Computed values

Compound, Symmetry, System, Method, Remark, Result, experiment
stishovite (SiO2), No. 136, biaxially strained by +1.5% in the (001) plane, r2SCAN0, -, calculated max. energy gap near EF 8.625 eV; calculated occupied-unoccupied gap 8.625 eV, "unstrained SiO2 (P42/mnm): optical gap = 8.75 eV (single crystal, 290 K, optical absorption threshold)"
Fe2CaSi4O12, No. 5, "nitrogen on the oxygen site (site 5 of 6), 1-in-24 replacement", DFT-PBEsol, not the ground state, calculated max. energy gap near EF 0.253 eV; calculated occupied-unoccupied gap 0.253 eV, -
HfS2, -, ultrathin sheet, HSE06@PBE, -, calculated max. energy gap near EF 2.045 eV; calculated occupied-unoccupied gap 2.045 eV, -
BiTlF4, No. 4, "neutral fluorine vacancy (site 2 of 4), 24 atoms per supercell", HSE06@PBE, -, calculated max. energy gap near EF 2.113 eV; calculated occupied-unoccupied gap 1.780 eV; cell spin magnetic moment 1 μ_B; maximum local spin moment 0.298 μ_B, -
moissanite-6H (SiC), -, "nitrogen on the carbon site (site 3 of 3), 1-in-24 replacement", DFT-HSE06, -, calculated max. energy gap near EF 2.146 eV; calculated occupied-unoccupied gap 0.000 eV, "undoped SiC (6H, P63mc): band gap = 3.05 eV (298 K)"
AlGaN2, No. 8, "neutral aluminum vacancy (site 1 of 2), biaxial ε∥ = -3.6% in (100) ({0001} in hexagonal indices), 32 atoms/cell", DFT-HSE06, "doubtful: the moment doesn't fit the electron count, so bands are partly filled on this k-mesh", calculated max. energy gap near EF 1.343 eV; calculated occupied-unoccupied gap 0.000 eV; cell spin magnetic moment 2 μ_B; maximum local spin moment 0.573 μ_B, -
LiNaC2, No. 5, "barium on the sodium site (14-fold site), 1-in-6 replacement", DFT (LDA), "doubtful: a missing or small moment may come from starting with too little spin, or none", calculated max. energy gap near EF 2.976 eV; calculated occupied-unoccupied gap 0.000 eV, -
AlGaAs2, No. 156, "tin on the gallium site (site 3 of 3), 1-in-9 replacement", DFT-PBE, doubtful, calculated max. energy gap near EF 0.532 eV, -
Ti2SrBaO6, No. 160, "nickel on the titanium site (site 1 of 2), 1-in-8 replacement", PBE0, doubtful, calculated max. energy gap near EF 2.347 eV, "Ba0.5Sr0.5TiO3 (alloy, Pm-3m): optical gap = 3.96 eV (film)"
Mg2AsI, No. 156, "neutral interstitial magnesium, 36 atoms per supercell", DFT-PBEsol, -, calculated max. energy gap near EF 0.898 eV; calculated occupied-unoccupied gap 0.000 eV, -
LaTeCl, No. 62, "neutral chlorine vacancy, 24 atoms per supercell", DFT-PBEsol, -, calculated max. energy gap near EF 0.747 eV; calculated occupied-unoccupied gap 0.000 eV, -
AlGaMg3O6, No. 160, "chlorine on the oxygen site (site 4 of 6), 1-in-24 replacement", DFT-PBE, -, calculated max. energy gap near EF 1.896 eV; calculated occupied-unoccupied gap 0.000 eV, -
MoSeS, P-3m1, "neutral S interstitial, under +3.6% of biaxial strain in the (0001) plane (on the ordered crystal's own axes), 24-atom cell", r2SCANh, "doubtful: the cells may differ in a second way, such as a distortion that only some of them made, so their differences needn't come from the stated change", calculated max. energy gap near EF 0.393 eV; calculated occupied-unoccupied gap 0.393 eV, "MoSeS (P3m1): optical gap = 1.78 eV (film, 1 layer, 0 K, photoluminescence of the neutral exciton)"
YAlO3, Pnma, -, DFT-PBEsol, -, calculated max. energy gap near EF 5.573 eV; calculated occupied-unoccupied gap 5.573 eV, -
Zn3Cd2S4Se, No. 8, -, PBE+D2, -, calculated max. energy gap near EF 1.175 eV; calculated occupied-unoccupied gap 1.175 eV, -
ZrHfO4, No. 115, "neutral oxygen vacancy (next to 2 Hf), 24 atoms per supercell", HSE06@PBE, -, calculated max. energy gap near EF 3.664 eV; calculated occupied-unoccupied gap 2.173 eV, -